1. Zn2SnSiSbP3 (P1): r²SCAN calculated minimum direct band gap 1.119 eV
2. Re2SSeTe2 (P3m1): LDA (remark: doubtful) net magnetic moment μ 0.00 Bohr magnetons per atom
3. HfMoSe4 (C2/m): rVV10 lowest ω_opt(Γ) (< 0 if imaginary) 71.64 cm-1
4. Mg3HgTe4 (Pm), on the lattice of Cd3HgTe4: r²SCAN (remark: without LO-TO splitting) highest phonon wavenumber at q = 0 (without LO–TO splitting) 258 cm-1
5. YPd2P2 (P4/mmm): r2SCAN-L average DOS within approximately ±0.2 eV of the Fermi level 0.430 states/eV per atom
6. TlSbF6 (R-3m), +4.5% shear strain between [1-100] and [11-20]: HSE06+BSE binding energy of the lowest zero-momentum exciton 2.053 eV, energy of the first bright exciton 4.170 eV, refractive index n at 589 nm with electron-hole interaction 1.746
7. YMoN3 (Ama2), biaxially strained by +0.75% in the (010) plane: PBEsol (remark: doubtful) direction-averaged optical dielectric constant 8.511, isotropically averaged refractive index n(λ → ∞) 2.917
8. TiNbPtAl3 (Amm2): OFR2 calculated E_g 0.00 eV
9. Ga2AlPAs2 (P3m1), (0001)-plane biaxial strain: +1.5%, cell clamped out of plane: HSE06 calculated E_g 1.80 eV
10. Y4O (Pm-3m), keeping the La4O lattice: PBEsol average DOS within approximately ±0.2 eV of the Fermi level 1.398 states/eV per atom
11. SrPd2As2 (I4/mmm): PBEsol average DOS within approximately ±0.2 eV of the Fermi level 0.382 states/eV per atom
12. BaZn2AgGe (I4mm): PBEsol average DOS within approximately ±0.2 eV of the Fermi level 0.396 states/eV per atom, G_H 29.28 GPa, modulus of elasticity (Hill average) 75.75 GPa, elastic modulus C11 110.9 GPa, elastic modulus C12 20.86 GPa, elastic modulus C13 49.87 GPa
13. rhombohedral perovskite KNbO3, biaxially strained by -1% in the (11-20) plane: r²SCAN (remark: without LO-TO splitting) highest phonon wavenumber at q = 0 (without LO–TO splitting) 584 cm-1; vs lab value: unstrained KNbO3 (R3m): highest zone-centre phonon = 600 cm⁻¹ (A1(TO) frequency)
14. PdGeTe4 (P2/m): LDA mean atomic volume 25.2 Å³/atom
15. PtZnIn2 (P63/mmc): PET-OMAD-S (machine-learned potential) ΔE_f -0.24 eV per atom
16. Ba2SrIn2As3P (Cm): HSE06 theoretical density 5.253 g/cc, mean nearest-neighbor separation 2.839 angstrom, unit-cell edge length a 16.64 angstrom, lattice constant b 4.329 angstrom, cell length c 7.859 angstrom, ∠(a, c) of the conventional cell 108.8 deg
17. Ga4AlPSb4 (R3m): HISS (remark: doubtful) calculated minimum direct band gap 0.237 eV
18. TiIr2Ga (I4/mmm): HSE12s calculated E_g 0.00 eV
19. ordered Rb0.5K1.5Po (P-4m2): r2SCAN+D3(BJ)-ATM electron effective mass 0.27 m_0
20. γ-InSe (R3m): PBEsol on HSE06 bands with spin–orbit coupling in-plane (ab) hole mobility at 300 K 40.67 cm2/V·s, c-axis hole mobility at 300 K 298.1 cm2/V·s, mean in-plane hole mobility at 300 K (plane of strain) 40.67 cm2/V·s, μ_p normal to the strained plane at 300 K 298.1 cm2/V·s; vs lab value: InSe (phase not stated): hole mobility = 5 cm²/(V s)
21. ZnCd2 (Fm-3m), keeping the ZnSn2 lattice: r²SCAN electronic mean free path at T = 300 K 7.270 nm
22. Ru2PtCuAl2 (C2): PBEsol longitudinal wave velocity of the polycrystalline aggregate 5.732 km/s, polycrystalline transverse sound velocity 3.003 km/s, θ_D^el 419.6 K
23. Pb2Zn2S3Te (R3m), on the lattice of Cd2Zn2S3Te: r²SCAN lowest ω_opt(Γ) (< 0 if imaginary) -50.73 cm-1
24. Rb2MoCl4Br2 (I4/mmm), keeping the Cs2MoCl4Br2 lattice: HISS net magnetic moment μ 0.22 Bohr magnetons per atom
25. KNaAsH (P3m1): AFQMC cohesive energy of the solid 2.230 eV per atom
26. AgAu (Pmma), keeping the PdAu lattice: PBEsol (remark: without LO-TO splitting) highest phonon wavenumber at q = 0 (without LO–TO splitting) 198 cm-1
27. Ti4AgAl3 (Pmmm): r²SCAN theoretical density 4.862 g/cc, mean nearest-neighbor separation 2.794 angstrom, unit-cell edge length a 3.961 angstrom, lattice constant b 4.129 angstrom, cell length c 7.943 angstrom, average nearest-neighbor distance at the 8-coordinate Ti site 2.829 angstrom
28. AuAlSeS (Pma2): rVV10 hole effective mass (harmonic mean over directions) 0.340 m_0, G_H 15.01 GPa, modulus of elasticity (Hill average) 37.98 GPa, highest Gamma-point phonon wavenumber of the calculated cell 458.9 cm-1, mixing enthalpy with respect to Pccm AuAlS2 and Pccm AuAlSe2 1.826 meV per atom, ν_VRH 0.266
29. NaBaOH (P4/nmm): PBEsol lowest ω_opt(Γ) (< 0 if imaginary) 46.94 cm-1
30. wurtzite GaN (P6_3mc): RPA@r2SCAN ΔE_f -0.64 eV per atom; vs lab value: formation enthalpy = -37.7 kcal/mol, or -0.817 eV/atom (standard heat of formation extracted from N2 equilibrium pressure curve, equilibrium N2 pressure)
31. open-framework Si (Si24) (Cmcm), uniaxially strained by -1.6% along [010]: HSE06 unit-cell edge length a 3.840 angstrom, lattice constant b 10.52 angstrom, cell length c 12.74 angstrom, theoretical density 2.175 g/cc, mean nearest-neighbor separation 2.323 angstrom, shortest Si–neighbor distance in the first coordination shell 2.311 angstrom; vs lab value: Si (Cmcm): a = 3.818, b = 10.692, c = 12.637 Å (powder X-ray diffraction, on the paper's own axes); unstrained Si (Si24, Cmcm): density = 2.163 g/cm³
32. MgCd4S2Se3 (Imm2), biaxially strained by -3% in the (001) plane: r2SCAN0 calculated E_g 2.86 eV